DFT results

According to r²SCAN, CuNi$_{2}$Sn in P4/mmm, tetragonal has a mean atomic volume of 12.9 Å3/atom. In the lab, CuNi2Sn (Fm-3m) shows a volume of 13.05 Å³/atom (diffraction).

At the r²SCAN level, In$_{2}$GaBSb$_{4}$ in Pmm2, orthorhombic shows a mean atomic volume of 28.9 Å3/atom.

At the optB86b-vdW level, In$_{2}$NP in Pmm2, orthorhombic shows a mean atomic volume of 20.3 Å3/atom.

At the GGA-PBEsol level, ordered PbS$_{0.8}$Se$_{0.2}$ in C2/m, monoclinic shows a mean atomic volume of 26.2 Å3/atom.

At the r²SCAN+SOC level, ScHf$_{3}$O$_{2}$S$_{2}$ in P3m1, trigonal shows a mean atomic volume of 14.1 Å3/atom.

According to GGA-PBEsol, Rb$_{2}$HgBr$_{3}$Cl in Cm, monoclinic has a mean atomic volume of 34.2 Å3/atom.

At the PET-OMAD-S (machine-learned potential) level, Rb$_{2}$LiInF$_{6}$ in Fm-3m, cubic shows a mean atomic volume of 14.8 Å3/atom.

At the HSEsol level, NbCo$_{3}$Al$_{2}$ in P4/mmm, tetragonal (at 20 GPa) shows a mean atomic volume of 10.8 Å3/atom.

According to DFT-LDA, Ir3Rh in Pm-3m has a mean atomic volume of 13.7 Å3/atom.

At the vdW-DF-cx level, Th4N4I3Br in I4mm shows a mean atomic volume of 24.6 Å3/atom.

At the Stillinger-Weber (force field) level, ordered CdS$_{0.75}$Te$_{0.25}$ in Pmn2$_{1}$, orthorhombic shows a mean atomic volume of 26.9 Å3/atom.

According to r²SCAN, chalcopyrite CdSiAs$_{2}$ in I-42d, tetragonal has a mean atomic volume of 24.0 Å3/atom.

At the r²SCAN level, Y$_{4}$Zr$_{4}$Pb$_{3}$Sb in I4mm, tetragonal shows a mean atomic volume of 26.6 Å3/atom.

At the rev-vdW-DF2 level, 1T-HfS$_{2}$ in P-3m1, trigonal (at 1 GPa) shows a mean atomic volume of 21.4 Å3/atom.

According to GGA-PBEsol, ordered BeS$_{0.5}$Se$_{0.5}$ in I-42d, tetragonal has a mean atomic volume of 15.6 Å3/atom.

According to PET-OMat-S (machine-learned potential), B$_{2}$NP in P-4m2, tetragonal (+1.2% biaxial strain in the (110) plane) has a mean atomic volume of 8.8 Å3/atom.